DFT results

manganese(II) pyrovanadate [P-1, No. 2] | r²SCAN | calculated largest gap near E$_F$: 0.529 eV | calculated HOMO-LUMO energy gap ΔE$_{HL}$: 0.529 eV [lab value: Mn2V2O7 (beta, monoclinic thortveitite-like, C2/m): band gap = 1.75 eV (powder, UV-vis diffuse reflectance)]
β-TaNO [P21/c], Se substituting for Ta, 1 in 8 | r2SCAN+rVV10 | calculated largest gap near E$_F$: 1.342 eV | calculated HOMO-LUMO energy gap ΔE$_{HL}$: 0.477 eV [lab value: undoped TaNO (P21/c): band gap = 2.29 eV]
MnNa$_2$TeO$_6$ [R3, No. 146] | HSE | calculated largest gap near E$_F$: 4.049 eV | calculated HOMO-LUMO energy gap ΔE$_{HL}$: 4.049 eV | highest spin moment of any atom: 2.759 μ_B
Han purple (BaCuSi$_2$O$_6$) [I4/mmm, No. 139] | TASK | calculated largest gap near E$_F$: 3.334 eV | calculated HOMO-LUMO energy gap ΔE$_{HL}$: 1.387 eV
InGa3Sb4 [P3m1], neutral Ga-on-In antisite, 32-atom cell | HSE | calculated largest gap near E$_F$: 0.322 eV | calculated HOMO-LUMO energy gap ΔE$_{HL}$: 0.322 eV [lab value: undoped Ga0.75In0.25Sb (alloy, F-43m): band gap = 0.5 eV (polycrystal, 300 K, electrical and optical)]
Zn$_6$HgTe$_7$ [P1, No. 1], neutral point defect $\mathrm{V_{Te}}$ (site 5 of 7), 28-atom supercell | HSE | calculated largest gap near E$_F$: 1.899 eV | calculated HOMO-LUMO energy gap ΔE$_{HL}$: 1.899 eV
chalcopyrite AIS | HSE | calculated largest gap near E$_F$: 1.516 eV | calculated HOMO-LUMO energy gap ΔE$_{HL}$: 1.516 eV [lab value: band gap = 1.9 eV (chalcopyrite)]
GeHfO$_3$ [R3m, No. 160], point defect $\mathrm{Ag_{Ge}}$, site fraction 1/7 | HSE | calculated largest gap near E$_F$: 3.810 eV | calculated HOMO-LUMO energy gap ΔE$_{HL}$: 0.000 eV | M$_{tot}$ per cell: 1 μ_B | highest spin moment of any atom: 0.066 μ_B
GaZn$_2$LiO$_4$ [I-42m, No. 121] | HSE | calculated largest gap near E$_F$: 3.604 eV | calculated HOMO-LUMO energy gap ΔE$_{HL}$: 3.604 eV
lithium indium pyrophosphate [P2$_1$, No. 4], point defect $\mathrm{Mg_{Li}}$, site fraction 1/6 | r²SCAN (remark: doubtful: the cell isn't fully relaxed) | calculated largest gap near E$_F$: 3.595 eV | calculated HOMO-LUMO energy gap ΔE$_{HL}$: 0.587 eV
BiCd$_2$YO$_6$ [R3, No. 146], neutral point defect $\mathrm{V_{Cd}}$ (site 1 of 2), 40-atom supercell | HSE | calculated largest gap near E$_F$: 1.962 eV | calculated HOMO-LUMO energy gap ΔE$_{HL}$: 0.118 eV | M$_{tot}$ per cell: 2 μ_B | highest spin moment of any atom: 0.318 μ_B
Cd$_6$MgSe$_6$Te [R3m, No. 160], neutral point defect $\mathrm{V_{Cd}}$ (site 4 of 6), 42-atom supercell | HSE (remark: doubtful: the run may have ended in a false, metastable or unconverged electronic or spin state) | calculated largest gap near E$_F$: 1.211 eV | calculated HOMO-LUMO energy gap ΔE$_{HL}$: 0.000 eV
InGaAsSb [P-4m2] | SCAN0 | calculated largest gap near E$_F$: 0.839 eV | calculated HOMO-LUMO energy gap ΔE$_{HL}$: 0.839 eV
Mo$_3$WS$_6$Se$_2$ [Imm2, No. 44] | HSE | calculated largest gap near E$_F$: 1.179 eV | calculated HOMO-LUMO energy gap ΔE$_{HL}$: 1.179 eV
InAg$_2$NaCl$_6$ [R3, No. 146], point defect $\mathrm{Cd_{In}}$, Cd doping level: 25% | MS1 | calculated largest gap near E$_F$: 2.094 eV | calculated HOMO-LUMO energy gap ΔE$_{HL}$: 0.000 eV
AlLiSi$_2$O$_6$ [C222, No. 21], neutral point defect $\mathrm{V_{O}}$ (2-fold site), 40-atom supercell | GGA-PBEsol | calculated largest gap near E$_F$: 4.706 eV | calculated HOMO-LUMO energy gap ΔE$_{HL}$: 4.706 eV